Calculated properties

Compound	Space group	System	Functional	Remark	Result	experiment
YScO3	R32	-	PBEsol	-	calculated band gap 4.29 eV	YScO3 (amorphous): band gap 6.0 eV (film)
TiCr3N4	Pm-3m	-	PBEsol	not the ground state	mean atomic volume 8.7 Å³ per atom	-
TaHfN2	P-6m2	pressurized to 4 GPa	PBEsol	-	near-Fermi-level density of states (DOS, window half-width ≈ 0.2 eV) 0.315 states/eV per atom; ⟨vF⟩ 5.034 10⁵ m/s	-
MnInBr3	R3m	-	PBEsol	not the ground state	crystallographic density Dx 4.676 g/cm^3; avg. NN distance rNN 2.710 Å; a 7.391 Å; c-axis length 9.220 Å; average distance from the Br site to its 2 nearest neighbors 2.632 Å	-
Sc3La4LuSi4	C2/m	+0.5% [001] uniaxial strain	PBEsol	-	a 6.093 Å; b lattice parameter 15.93 Å; c-axis length 6.129 Å; crystallographic density Dx 5.460 g/cm^3; avg. NN distance rNN 2.969 Å; shortest Sc–X distance (X in the first shell) 2.864 Å	-
VBiAs2Br2	Pmm2	-	optB88-vdW	-	calculated band gap 0.00 eV	-
Ag2Mo5	Fmmm	under biaxial strain of -2.25% in the (001) plane, other dimensions fixed	PET-OMat-S (machine-learned potential)	-	strain energy 25.40 meV/atom; average in-plane stress (tensile positive) -11.83 GPa	-
CsNaF2	P4/mmm	-	PBE	-	conduction-band effective mass 0.54 m_0	-
MgMnO3	R-3	-	PBE	doubtful	hole conductivity effective mass (directional harmonic mean) 3.853 m_0	-
RuV2WO10	Pmn21	+1% biaxial strain in the (001) plane	r²SCAN	-	mean atomic volume 15.6 Å³ per atom	-
Ag2CO3	C2/m	-	HSE06@PBE	-	calculated band gap 1.91 eV	Ag2CO3 (monoclinic, P21/m): band gap 2.5 eV
SiO2	P6_322	pressurized to 4 GPa	non-SCC DFTB (tight binding)	without LO-TO splitting	highest Γ-point phonon frequency 1283 cm^-1	SiO2 (P42/mnm) at ambient pressure: highest zone-centre phonon 966.2 cm⁻¹ (Raman)
TaMo5N6	C2/m	-	MACE-MPA-0 (machine-learned potential)	-	enthalpy of formation -0.48 eV per atom	-
ordered Hf0.25Ti0.75O2	Cmmm	+1% [100] uniaxial strain	GFN1-xTB (tight binding)	-	calculated minimum vertical band gap 1.489 eV	-
TiTaN2	P-6	-	PBE	-	crystallographic density Dx 9.667 g/cm^3; avg. NN distance rNN 2.069 Å; a 5.164 Å; c-axis length 5.732 Å; average distance from the Ti site to its 6 nearest neighbors 2.137 Å	-
wurtzite Si0.5Ge0.5	-	under biaxial strain of +2.4% in the (11-20) plane, other dimensions fixed	PBEsol	without LO-TO splitting	highest Γ-point phonon frequency 392 cm^-1	Si0.5Ge0.5 (diamond-type random alloy, Fd-3m): highest zone-centre phonon 490 cm⁻¹ (film, 300 K, Raman scattering)